Computed values

Cr2GaGe [P4/nmm] by DFT (r2SCAN) (remark: the magnetic order is undecided) -> net magnetic moment μ 0.8 μ_B/atom
WNF [P21/c] by r²SCAN+rVV10 -> E_f -1.5 eV/atom
MgAl2Se4 [I-4] by the RPA on a reaction (on r²SCAN's orbitals) -> ΔE (RPA) for Se(s) loss 1.87 eV per Se atom
Cr3Zn [Pm-3n], double counting: fixed, bands: pbesol, kelvin: 600 by PBEsol+DMFT at 600 K with a fixed double counting -> relative DMFT spectral weight of the magnetic ions at the poorer gap edge (taken as 0 for no gap or a gap set by a wide band) 0.00 %
KBaFeRu3As4 [Pmm2], double counting: fixed, bands: r2scan, kelvin: 600 by r²SCAN+DMFT at 600 K with a fixed double counting -> relative DMFT spectral weight of the magnetic ions at the poorer gap edge (taken as 0 for no gap or a gap set by a wide band) 0.00 %
Cu2SiO5 [P-1] by DFT (r2SCAN) -> average volume per atom 13 A^3/atom
Nb2VN3 [P-3m1] by DFT-PBEsol -> E_f -1.3 eV/atom
Rh2ZrS5 [P-1] by r²SCAN+rVV10 -> average volume per atom 18 A^3/atom
MgAl3O [P3m1], spin polarization neglected by DFT (r2SCAN) -> E_f -1.1 eV/atom
Pt3P4 [Cc] by r²SCAN+rVV10 -> average volume per atom 16 A^3/atom
Fe2P [P-62m] by DFT (r2SCAN) -> compression modulus 226 GPa; vs lab value: bulk modulus 165 GPa (powder)
MgFe2Ir4Al [I41/amd], (110) slab by DFT (r2SCAN) -> surface energy γ 2.4 J/m²
La2ZnNiS5 [Pbcm] by r²SCAN+rVV10 -> maximum magnetic moment on an individual atom 1.20 μ_B, μ_0M_s 0.00 T, energy of the lowest non-ferromagnetic order relative to the ferromagnetic state -198 meV per magnetic atom
SnTeS4 [P2/c] by r²SCAN+rVV10 -> ρ 4.32 g/cc, energy above the lowest-energy combination of other phases 53 meV atom⁻¹, energy of cohesion 3.25 eV/atom
PdSi6 [P21/m] by DFT (r2SCAN) -> E_f 0.0 eV/atom
Ba3H5 [P63/mcm] by DFT (r2SCAN) (remark: the magnetic order is undecided) -> maximum magnetic moment on an individual atom 0.04 μ_B, μ_0M_s 0.07 T, absolute spin polarisation at the Fermi level 5 %
Al3SbTe3 [R3m] by DFT (r2SCAN) -> ρ 4.48 g/cc, energy above the lowest-energy combination of other phases 45 meV atom⁻¹, energy of cohesion 3.31 eV/atom
LuMnO3 [Pnma] by DFT (r2SCAN) -> maximum magnetic moment on an individual atom 3.23 μ_B, μ_0M_s 0.00 T, energy of the lowest non-ferromagnetic order relative to the ferromagnetic state -5 meV per magnetic atom; vs lab value: ordered moment 3.37 μB (for Mn, 8 K, neutron powder diffraction)
Nb2O3 [R-3], element: Li by DFT (r2SCAN) -> average binding energy per Li atom in the voids 1.02 eV, V_avg for Li intercalation 1.02 V, volume increase of the Li-filled structure relative to the unfilled host -1.8 %, incorporated Li content x (atoms/f.u.) 1.5, energy above the convex hull of competing phases when fully loaded with lithium 181 meV atom⁻¹
CrNCl [Pmmn] by r²SCAN+rVV10 -> ρ 3.60 g/cc, energy above the lowest-energy combination of other phases 248 meV atom⁻¹, energy of cohesion 4.16 eV/atom, total density of states (TDOS) at EF 0.32 per eV per atom
PdTl6Te2 [Fm-3m] by r²SCAN+rVV10 -> ρ 9.83 g/cc, energy above the lowest-energy combination of other phases 73 meV atom⁻¹, energy of cohesion 2.83 eV/atom, total density of states (TDOS) at EF 0.24 per eV per atom
Co2Al2S5 [I-4m2] by r²SCAN+rVV10 -> E_f -0.9 eV/atom
Ac2W2O7 [I41/a] by r²SCAN+U -> E_f -2.8 eV/atom
Ti10FeSb5 [I422] by DFT (r2SCAN) -> E_f -0.5 eV/atom